Bi₆O₈S (R3̄)
functional: SevenNet-l3i5 (machine-learned potential)
remark: without LO-TO splitting
highest Γ-point phonon frequency: 554 1/cm

AuCuGaAl (F4̄3m), on the lattice of NiCuGaAl
functional: r²SCAN
average nearest-neighbor distance ⟨d_NN⟩: 2.520 Å
⟨d_NN⟩ (Au site, 8-fold coordination): 2.520 Å

La₂AgSi (Fm3̄m)
functional: HSE06
B_0: 61 GPa

WC (P63/mmc)
functional: PBEsol
D(E) averaged from about 0.2 eV below to about 0.2 eV above E_F: 0.527 states/eV per atom

TaPd₇ (I4/mmm), +1.5% biaxial strain in the (110) plane
functional: EAM (force field)
strain-induced change in total energy: 4.708 meV atom⁻¹
mean in-plane stress σ_∥ (positive = tensile): 3.252 GPa

CsCuCoS₂ (I4̄m2)
functional: optB86b-vdW
D(E) averaged from about 0.2 eV below to about 0.2 eV above E_F: 0.812 states/eV per atom
DOS spin polarization near E_F: -47.91 %
highest spin moment of any atom: 1.858 μ_B

PbSnTe₂ (P4/mmm)
functional: r²SCAN
V/N: 33.7 Å³ per atom

KSrCO₃F (P6̄m2), -3% biaxial strain in the (0001) plane, other dimensions held
functional: WC
computed E_g: 4.48 eV
experiment: unstrained KSrCO3F (P-6m2): optical gap = 6.36 eV (single crystal, UV transmission cut-off wavelength)

LiNbCoAl (F-43m)
functional: PBEsol
remark: without LO-TO splitting
highest Γ-point phonon frequency: 507 1/cm

Ta₂SnO₆ (C2/m), -0.8% biaxial strain in the (001) plane
functional: PBEsol
conduction-band effective mass: 0.90 mₑ

RhSb₂ (P2₁/c), +2.4% uniaxial strain along [100]
functional: N12
V/N: 21.4 Å³ per atom
experiment: unstrained RhSb2 (P21/c): volume = 21.58 Å³/atom (diffraction)

CdHgSSe (I4̄m2)
functional: r²SCAN
formation energy per atom: -0.49 eV per atom

Cr₃Pd₄ (I4/mmm)
functional: PBEsol
remark: doubtful
D(E) averaged from about 0.2 eV below to about 0.2 eV above E_F: 1.294 states/eV per atom

HfTiN (P4/nmm)
functional: r²SCAN
ρ_calc: 9.754 g/cm³
average nearest-neighbor distance ⟨d_NN⟩: 2.135 Å
lattice constant a: 3.209 Å
unit-cell parameter c: 7.947 Å
avg. 1NN shell distance (Ti site): 2.094 Å

MnFe8Pd2Ni (Pmm2), +2.4% uniaxial strain along [001]
functional: HSE06
computed E_g: 0.00 eV

RbAu₂PSe₄ (I222), +0.75% biaxial strain in the (001) plane
functional: DD-r2SCANH+SOC
computed E_g: 2.71 eV